First-principles data

Task: estimate the HSE06 hybrid DFT result for In4GaP3As2 [Imm2] (-1% biaxial strain in the (001) plane).
Answer: computed lowest direct band-gap energy E$_{dir}$ 1.013 eV, elastic strain energy 1.044 meV per atom and average in-plane stress (σ$_{xx}$ + σ$_{yy}$)/2 (tensile > 0) -0.921 GPa

Task: estimate the HSE06 hybrid DFT result for KHg$_{2}$F$_{5}$ [No. 71].
Answer: computed lowest direct band-gap energy E$_{dir}$ 3.780 eV

Q: What does HSE06 hybrid DFT give for La$_{3}$YAl$_{2}$O$_{9}$ [No. 156]?
A: The computed lowest direct band-gap energy E$_{dir}$ is 4.000 eV and the hole effective mass m$_{h}$* harmonically averaged over directions is 3.804 mₑ.

Task: estimate the SOGGA11-X result for Tl$_{4}$CdHgSi$_{2}$Te$_{8}$ [No. 111].
Answer: computed lowest direct band-gap energy E$_{dir}$ 2.517 eV and median photon energy hν for optical transitions 5.369 eV

Task: estimate the AM05 result for CsLuCl$_{2}$Br$_{2}$ [No. 160] (at p = 2 GPa).
Answer: computed lowest direct band-gap energy E$_{dir}$ 4.393 eV

Task: estimate the vdW-DF2 result for Lu$_{2}$S$_{3}$ [No. 166].
Answer: computed lowest direct band-gap energy E$_{dir}$ 2.553 eV

Measurements on Ba2BiTaO6 (R-3) find a band gap of 3.2 eV (film, 40 nm, optical absorption).
Q: What does DD-RSH-CAM give for Ba2BiTaO6 [R-3] (at 2 GPa)?
A: The computed lowest direct band-gap energy E$_{dir}$ is 4.170 eV and the median photon energy hν for optical transitions is 8.814 eV.

Task: estimate the HSE06 hybrid DFT result for Ba3SiO5 [I4/mcm].
Answer: computed lowest direct band-gap energy E$_{dir}$ 5.091 eV

Q: What does DD-r2SCANH give for CsB$_{3}$S$_{5}$ [No. 1] (ε = +3% along [100], all other strain components zero)?
A: The computed lowest direct band-gap energy E$_{dir}$ is 4.635 eV.

Q: What does DFT-LDA give for beta-acetonitrile (C$_{2}$H$_{3}$N)?
A: The computed lowest direct band-gap energy E$_{dir}$ is 5.968 eV.

Experimentally, unstrained SnSe (orthorhombic (GeS-type, Pnma)) has a smallest direct gap of 1.07 eV (single crystal, 20 K, photoreflectance).
Task: estimate the vdW-DF-C09 result for alpha-SnSe [Pnma] (+1.5% uniaxial strain along [001], other dimensions held).
Answer: computed lowest direct band-gap energy E$_{dir}$ 1.012 eV

Q: What does HSE12 give for CClF$_{3}$ [No. 36] (at p = 4 GPa)?
A: The computed lowest direct band-gap energy E$_{dir}$ is 9.307 eV.

When YN (Fm-3m) is measured, the smallest direct gap is 1.45 eV (powder, optical absorption edge).
Q: What does revM06 give for rock-salt YN [Fm-3m]?
A: The computed lowest direct band-gap energy E$_{dir}$ is 3.266 eV.

Experiment gives CuBiW2O8 (P1) at ambient pressure a smallest direct gap of 1.91 eV (powder, UV-visible absorption).
Task: estimate the evGW0@PBEsol result for CuBiW$_{2}$O$_{8}$ [No. 1] (at p = 5 GPa).
Answer: computed lowest direct band-gap energy E$_{dir}$ 2.154 eV

Q: What does LC-ωPBE give for gamma-Ba$_{4}$Ta$_{2}$O$_{9}$ [No. 176] (at p = 4 GPa)?
A: The computed lowest direct band-gap energy E$_{dir}$ is 11.25 eV.

Q: What does HSE06 hybrid DFT give for ScNi$_{2}$TaO$_{6}$ [No. 146]?
A: The computed lowest direct band-gap energy E$_{dir}$ is 4.807 eV, the hole effective mass m$_{h}$* harmonically averaged over directions is 2.930 mₑ and the largest local spin magnetic moment μ$_{spin}$ is 1.722 μ_B.

Q: What does DFT (PBEsol) give for Rb$_{2}$K$_{2}$AgAuP$_{2}$ [No. 6] (-0.75% equibiaxial strain in (010))?
A: The computed lowest direct band-gap energy E$_{dir}$ is 0.969 eV.

Task: estimate the optB88-vdW result for Ga$_{3}$Al$_{4}$P$_{6}$As [No. 160] (+2.4% equibiaxial strain in (0001)).
Answer: computed lowest direct band-gap energy E$_{dir}$ 1.316 eV

Q: What does AM05 give for LuSeO$_{3}$F [No. 2]?
A: The computed lowest direct band-gap energy E$_{dir}$ is 4.151 eV.

Q: What does HSE06 hybrid DFT give for Rb$_{2}$CdTiO$_{4}$ [No. 82]?
A: The computed lowest direct band-gap energy E$_{dir}$ is 4.732 eV, the modulus of rigidity (Hill average) is 14.75 GPa, the VRH Young's modulus is 39.96 GPa, the elastic tensor component C$_{11}$ is 95.47 GPa, the elastic tensor component C$_{12}$ is 29.56 GPa and the elastic tensor component C$_{13}$ is 43.43 GPa.

Task: estimate the optB86b-vdW result for Cd$_{6}$S$_{5}$Te [No. 146] (at p = 6 GPa).
Answer: computed lowest direct band-gap energy E$_{dir}$ 1.028 eV

Task: estimate the vdW-DF-cx result for BiAlCl$_{6}$ [No. 148].
Answer: computed lowest direct band-gap energy E$_{dir}$ 3.290 eV

Q: What does DD-PBE0 give for Cl [No. 64] (at p = 1.5 GPa)?
A: The computed lowest direct band-gap energy E$_{dir}$ is 5.280 eV.

Q: What does HSE06 hybrid DFT give for Pb$_{2}$Li$_{2}$STeF$_{2}$ [No. 99] (cell parameters taken from Ba$_{2}$Li$_{2}$STeF$_{2}$)?
A: The computed lowest direct band-gap energy E$_{dir}$ is 1.881 eV and the median photon energy hν for optical transitions is 4.970 eV.

Q: What does DFT (PBEsol) give for KClF$_{6}$ [No. 166] (+1.6% equibiaxial strain in (11$\bar{2}$0))?
A: The computed lowest direct band-gap energy E$_{dir}$ is 3.267 eV.

Task: estimate the DSH result for Ca2H3Br [P-3m1] (+1.6% uniaxial strain along [0001], other dimensions held).
Answer: computed lowest direct band-gap energy E$_{dir}$ 3.512 eV

Task: estimate the evGW0@r2SCAN result for Mg$_{3}$Al$_{2}$P$_{4}$ [No. 15] (at p = 6 GPa).
Answer: computed lowest direct band-gap energy E$_{dir}$ 2.164 eV

Task: estimate the r2SCAN+D3(BJ) result for 1T-HfS$_{2}$ [No. 164] (-1% uniaxial strain parallel to [0001]).
Answer: computed lowest direct band-gap energy E$_{dir}$ 2.210 eV

Q: What does HSE06+D3 give for AlSbSe [No. 11] (cell parameters taken from AlBiSe)?
A: The computed lowest direct band-gap energy E$_{dir}$ is 2.160 eV.

In the lab, Sr2YTaO6 (P21/c) at ambient pressure shows a band gap of 4.7 eV (powder, diffuse reflectance).
Q: What does DD-PBE0 give for Sr$_{2}$YTaO$_{6}$ [No. 14] (at p = 8 GPa)?
A: The computed lowest direct band-gap energy E$_{dir}$ is 6.123 eV.

Q: What does HSE06 hybrid DFT give for Mg$_{2}$Hg$_{2}$SSe$_{3}$ [No. 156]?
A: The computed lowest direct band-gap energy E$_{dir}$ is 1.077 eV.

As measured, MgZnO2 (alloy, P63mc) has a band gap of 4.5 eV (film).
Q: What does HSE06 hybrid DFT give for MgZnO2 [P3m1] (-3% uniaxial strain along [11-20])?
A: The computed lowest direct band-gap energy E$_{dir}$ is 3.454 eV.